First-principles data

HSE06@PBE predicts that an isolated sheet of moly disulfide (biaxial strain ε_∥ = +2.4%) has a calculated direct gap E_g,dir of 1.874 eV. DFT (r2SCAN) gives ilmenite-type ZnSiO3 in R-3 a calculated direct gap E_g,dir of 4.524 eV. HSEsol predicts that Rb2NiTe2 in Immm (+4.5% shear strain between [100] and [010]) has a calculated direct gap E_g,dir of 2.114 eV. GW (G0W0@PBE) predicts that In2O2ClBr in Pmm2 (+2.25% shear strain between [100] and [001]) has a calculated direct gap E_g,dir of 3.878 eV. PBE0 predicts that CdHgSe2 in P-4m2 (-1.5% biaxial strain in the (001) plane) has a calculated direct gap E_g,dir of 0.896 eV. GW (G0W0@PBEsol) gives SnC7 in P-43m, #215 (keeping the GeC7 lattice) a calculated direct gap E_g,dir of 2.230 eV. HSE06@PBE predicts that orthorhombic silicon(IV) selenide in Ibam, #72 has a calculated direct gap E_g,dir of 2.671 eV. HSE06@PBE predicts that tin difluoride in P42/mnm, #136 has a calculated direct gap E_g,dir of 3.662 eV. GW (G0W0@LDA) gives AlTaO4 in P-4m2 (at 1.5 GPa) a calculated direct gap E_g,dir of 4.948 eV. DFT (PBE) predicts that NaAg2Br2I in P3m1, #156 (+1% (11-20) biaxial strain) has a calculated direct gap E_g,dir of 1.571 eV. HSE06@PBE gives indium monophosphide (+2% (001) biaxial strain, out-of-plane dimension fixed) a calculated direct gap E_g,dir of 0.761 eV. Experimentally, unstrained InP (sphalerite, F-43m) has a band gap of 1.35 eV (at Γ). PBE0@PBE gives MgCdZnO3 in Imm2, #44 a calculated direct gap E_g,dir of 2.946 eV. GW (G0W0@LDA) gives HfSnS4 in P-3m1, #164 (at p = 2 GPa) a calculated direct gap E_g,dir of 2.436 eV. DFT (PBE) predicts that HfGe3O8 in Cmmm, #65 has a calculated direct gap E_g,dir of 1.585 eV. HSE03 gives SnPbGe2Se4 in Pm, #6 a calculated direct gap E_g,dir of 0.960 eV. DFT (PBE) predicts that Ge5S2SeTe2 in I4mm, #107 has a calculated direct gap E_g,dir of 0.536 eV. DFT (r2SCAN) predicts that Na4Cl3Br in Pmmm, #47 has a calculated direct gap E_g,dir of 4.522 eV. DFT (PBE) gives orthorhombic zinc germanium dinitride in Pna21, #33 (-1% (100) biaxial strain) a calculated direct gap E_g,dir of 1.759 eV. Measurements on unstrained ZnGeN2 (Pna21) find a band gap of 3.2 eV (powder, diffuse reflectance at room temperature). WC predicts that BaCdC2O6 in R-3m, #166 (keeping the BaMgC2O6 lattice) has a calculated direct gap E_g,dir of 3.286 eV. DFT (PBE) predicts that cadmium pyroantimonate in Fd-3m, #227 (keeping the Cd2Os2O7 lattice) has a calculated direct gap E_g,dir of 1.031 eV. DFT (r2SCAN) gives SnSi5C6 in C2, #5 (at p = 5 GPa) a calculated direct gap E_g,dir of 1.845 eV. HSE06@PBE predicts that Al6P5As in P3m1, #156 has a calculated direct gap E_g,dir of 3.027 eV. DFT (PBEsol) predicts that cubic PbHfO3 in Pm-3m (at 3 GPa) has a calculated direct gap E_g,dir of 2.352 eV. Experimentally, PbHfO3 (perovskite, Pbam) at ambient pressure has a band gap of 3.4 eV (optical measurement). r2SCANh predicts that Sc2PbSe4 in Pnma, #62 has a calculated direct gap E_g,dir of 2.318 eV.